Simulation summary

CsNiCl₃ (cesium nickel chloride) (No. 194) | r2SCAN+rVV10 | elastic constant C44 8.28 GPa | largest spin moment on one atom 1.597 μB | Poisson's ratio (Hill average) 0.271 | longitudinal speed of sound in a polycrystal 3.209 km/s | transverse speed of sound in a polycrystal 1.798 km/s | elastic Debye temperature 201.8 K; vs observed: C44 6 GPa (295 K, ultrasonic phase comparison), ordered moment 0.9 μB (for Ni, neutron diffraction)
Tl₃GaAl₄ (No. 166) | MACE-MPA-0 (machine-learned potential) | elastic constant C44 5.25 GPa | highest zone-centre vibration of the computed cell 173.9 cm⁻¹ | Poisson's ratio (Hill average) 0.422 | longitudinal speed of sound in a polycrystal 2.624 km/s | transverse speed of sound in a polycrystal 0.962 km/s | elastic Debye temperature 114.4 K
RuNi6Al7 (P4/mmm) | MACE-MPA-0 (machine-learned potential) | elastic constant C44 111.2 GPa | Poisson's ratio (Hill average) 0.302
Ti5TaAl2C4 (P3m1) | SevenNet-0 (machine-learned potential) | elastic constant C44 65.48 GPa | Poisson's ratio (Hill average) 0.297
Sn2GeSi3N8 (R3m) | PET-MAD-S 1.6 (machine-learned potential) | elastic constant C44 145.7 GPa | Poisson's ratio (Hill average) 0.229 | Vickers hardness (empirical estimate) 23.74 GPa | longitudinal speed of sound in a polycrystal 8.667 km/s | transverse speed of sound in a polycrystal 5.141 km/s | elastic Debye temperature 784.3 K
face-centered cubic cobalt | DFT (r2SCAN) | elastic constant C44 171.6 GPa | largest spin moment on one atom 1.939 μB | Poisson's ratio (Hill average) 0.284 | longitudinal speed of sound in a polycrystal 6.317 km/s | transverse speed of sound in a polycrystal 3.469 km/s | elastic Debye temperature 520.5 K; vs observed: C44 92 GPa (298 K), Poisson's ratio 0.337 (β (fcc), 298 K), Debye temperature 410 K (cubic); Co (P63/mmc): longitudinal speed of sound 5.88 km/s (293 K), transverse speed of sound 3.1 km/s (293 K); Co (cubic close-packed (fcc), nanocrystalline, Fm-3m): ordered moment 1.8 μB (film, 21.6 nm, for Co, 300 K, SQUID magnetometry)
HgZnSeTe (No. 156) | DFT-PBE | elastic constant C44 14.43 GPa | Poisson's ratio (Hill average) 0.323 | longitudinal speed of sound in a polycrystal 3.153 km/s | transverse speed of sound in a polycrystal 1.611 km/s | elastic Debye temperature 172.9 K
In₂GaSb₃ (No. 156) | PET-OMat-S (machine-learned potential) | elastic constant C44 16.49 GPa